{"compound": "ZnCdMgO3", "space_group": "P-3m1", "method": "PBEsol", "remark": "without LO-TO splitting", "top zone-centre optical mode [1/cm]": 587}
{"compound": "SiO2", "space_group": "P6_322", "system": "+1.12% shear deformation between [11-20] and [1-100]", "method": "PBEsol", "remark": "without LO-TO splitting", "top zone-centre optical mode [1/cm]": 1242, "experimental value": "unstrained SiO2 (P42/mnm): highest zone-centre phonon 966.2 cm⁻¹ (Raman)"}
{"compound": "Ga4AlSb3As2", "space_group": "Imm2", "method": "PBEsol", "remark": "without LO-TO splitting", "top zone-centre optical mode [1/cm]": 319}
{"compound": "AsSeCl", "space_group": "C2/m", "system": "pressure: 3 GPa", "method": "PET-MAD-S 1.6+D3(BJ) (machine-learned potential)", "remark": "without LO-TO splitting", "top zone-centre optical mode [1/cm]": 285}
{"compound": "NbIrPb", "space_group": "F-43m", "method": "HSE06", "remark": "without LO-TO splitting", "top zone-centre optical mode [1/cm]": 186}
{"compound": "CoV2", "space_group": "I4/mcm", "system": "at the lattice parameters of Ta2Co", "method": "PET-OMat-S (machine-learned potential)", "remark": "without LO-TO splitting", "top zone-centre optical mode [1/cm]": 236}
{"compound": "ZnSbAs2", "space_group": "Cm", "method": "r2SCAN", "remark": "without LO-TO splitting", "top zone-centre optical mode [1/cm]": 210}
{"compound": "MgRuSn", "space_group": "Pmmm", "system": "on the lattice of MgRuGa", "method": "PET-OMat-S (machine-learned potential)", "remark": "without LO-TO splitting", "top zone-centre optical mode [1/cm]": 362}
{"compound": "AgSr2", "space_group": "Pnnm", "system": "pressure: 2 GPa", "method": "r2SCAN", "remark": "without LO-TO splitting", "top zone-centre optical mode [1/cm]": 142}
{"compound": "Al2In2P3As", "space_group": "R3m", "method": "GFN1-xTB (tight binding)", "remark": "without LO-TO splitting", "top zone-centre optical mode [1/cm]": 389}
{"compound": "AgCuSb", "space_group": "F-43m", "method": "PET-OMat-S (machine-learned potential)", "remark": "without LO-TO splitting", "top zone-centre optical mode [1/cm]": 170}
{"compound": "CuPdSr2N", "space_group": "P4/mmm", "method": "PET-MAD-S 1.6 (machine-learned potential)", "remark": "without LO-TO splitting", "top zone-centre optical mode [1/cm]": 662}